GdBaCl5 (C2/c, no. 15) / PBE+U / a 5.554 Å / cell length b 19.49 Å / lattice parameter c 6.934 Å / lattice angle β of the conventional cell 93.50 degrees
Ti2ZrPb3O9 (P4mm, no. 99) / PBE / atomic volume 14.4 Å³ per atom
Fe2AsBr (P-6m2, no. 187), ↑↓↑↓ spin stacking of (10-10) planes / LDA / DOS near EF (about ±0.4 eV) 0.665 states/eV per atom / maximum local spin moment 2.716 μ_B
ZrMoO5 (Pm), +2% biaxial strain in the (010) plane / MACE-MPA-0 (machine-learned potential) / elastic strain energy 8.858 meV/atom / ⟨σ∥⟩ (tension positive) 4.339 GPa
simple cubic Bi (Pm-3m), started as Pm-3m / PBE / calculated energy gap 0.00 eV [observed: Bi (phase not stated): band gap = 0.8 eV (monolayer, planar honeycomb bonded to SiC(0001), topologically nontrivial gap)]
MgNiB3O7 (Cmme) / PBE+U / maximum local spin moment 1.370 μ_B
RbAlO2 (Fd-3m), +1.6% biaxial strain in the (001) plane / PET-OMAD-S (machine-learned potential) / atomic volume 16.4 Å³ per atom [observed: unstrained RbAlO2 (Fd-3m): volume = 15.47 Å³/atom (diffraction)]
FePd (P4/mmm, no. 123), lattice fixed to that of NiFe / PBEsol / magnetic moment per atom 1.47 Bohr magnetons per atom [observed: unstrained FePd (alloy, Fm-3m): saturation moment per atom = 1.685 μB (magnetic induction)]
W2Ta3C5 (R-3m, no. 166) / LDA (remark: doubtful: it includes the strain energy of another functional's geometry) / enthalpy of formation -0.38 eV/atom
Ge13Si (R3m, no. 160), -3% biaxial strain parallel to (10-10) / PBEsol0 / calculated energy gap 1.12 eV
Ge2BiSbS5 (Cm, no. 8) / PBEsol / atomic volume 23.1 Å³ per atom
delafossite AlAuO2 (R-3m, no. 166) / LDA / density 9.829 g/cm3 / average nearest-neighbor distance ⟨dNN⟩ 1.951 Å / a 2.874 Å / lattice parameter c 18.14 Å